{"formula": "Zr2LiN3", "sg": "No. 12", "xc": "r²SCAN", "density ρ [g/cm3]": 5.45, "formation energy with respect to competing phases [meV atom⁻¹]": 44, "cohesive energy [eV per atom]": 6.21}
{"formula": "SrPd2Ge2", "sg": "I4/mmm", "xc": "PBEsol with the coupling to phonons", "electronic heat capacity coefficient γ_el [mJ/(mol K²)]": 11.24}
{"formula": "AsTeI", "sg": "No. 156", "xc": "r²SCAN+D4", "DOS effective mass of electrons m_de [mₑ]": 0.97, "smallest vertical gap to the next band up among states near the conduction band edge [eV]": 0.33, "minimum directional electron effective mass [mₑ]": 0.51, "m*_e along the heaviest axis [mₑ]": 0.82, "splitting between the lowest and next conduction bands at the conduction band minimum [eV]": 0.38, "valence-band DOS effective mass [mₑ]": 3.39}
{"formula": "MnBe2", "sg": "Fd-3m", "expt.": "MnBe2 (P63/mmc): density 4.494 g/cm³ (X-ray density)", "xc": "r²SCAN", "density ρ [g/cm3]": 4.32, "cohesive energy [eV per atom]": 3.85, "electronic density of states at the Fermi level N(E_F) [per eV per atom]": 0.191}
{"formula": "SrLiP", "sg": "No. 187", "xc": "r²SCAN", "theoretical minimum direct energy gap [eV]": 1.52}
{"formula": "KNaI2O6", "sg": "No. 7", "xc": "DD-r²SCANH with spin-orbit coupling", "theoretical E_g [eV]": 5.3}
{"formula": "Ta4N5", "sg": "No. 87", "xc": "r²SCAN", "ΔH_f [eV per atom]": -1.3}
{"formula": "orthorhombic diiron phosphide", "expt.": "Fe2P (hexagonal Fe2P type, P-62m): saturation moment per atom 0.9567 μB (magnetisation)", "xc": "r²SCAN", "net magnetization [μ_B/atom]": 1.0}
{"formula": "Li4BN2(N3)", "sg": "P2/m", "xc": "r²SCAN", "ΔH_f [eV per atom]": -0.6}
{"formula": "IrMg2H2", "sg": "No. 65", "xc": "r²SCAN", "net magnetization [μ_B/atom]": 0.0}
{"formula": "Y2GeCl2", "sg": "P-3m1", "xc": "r²SCAN+rVV10", "volume [A^3/atom]": 26}
{"formula": "In4RbBr5", "sg": "No. 75", "xc": "r²SCAN+rVV10", "ΔH_f [eV per atom]": -1.0}
{"formula": "CaMnPH", "sg": "P4/nmm", "xc": "r²SCAN", "net magnetization [μ_B/atom]": 0.0}
{"formula": "insoluble anhydrite (anhydrous calcium sulfate)", "expt.": "electronic permittivity 2.5 (anhydrite, polycrystal, optical frequencies)", "xc": "r²SCAN", "clamped-ion dielectric permittivity ε(∞)": 2.59, "lowest zone-center optical phonon frequency [cm⁻¹]": 61, "highest phonon frequency at Γ with the non-analytical term correction [cm⁻¹]": 1240}
{"formula": "LiSbTe2", "sg": "No. 166", "xc": "PBEsol, on the structure from r²SCAN+rVV10", "PBEsol high-frequency dielectric constant": 19.77}
{"formula": "SbI3Cl8", "sg": "P-1", "xc": "HSE", "theoretical E_g [eV]": 2.2}